First-principles data

ordered Hf0.5Zr0.25Ti0.25O2 in Cmm2; DFT (PBE); volume: 12.3 Å³ per atom
tantalum pentoxide in Pmm2, (001) biaxial strain, ε = +2%; DFT (PBE); volume: 13.1 Å³ per atom [expt.: unstrained Ta2O5 (Pmmm): volume = 12.73 Å³/atom (diffraction)]
ordered TlGaSe1.5Te0.5 in P3m1; PBE+D3(BJ); volume: 28.6 Å³ per atom
RuFe3Sn4 in R3; PET-OMat-S (machine-learned potential) (remark: without LO-TO splitting); top optical phonon: 234 cm⁻¹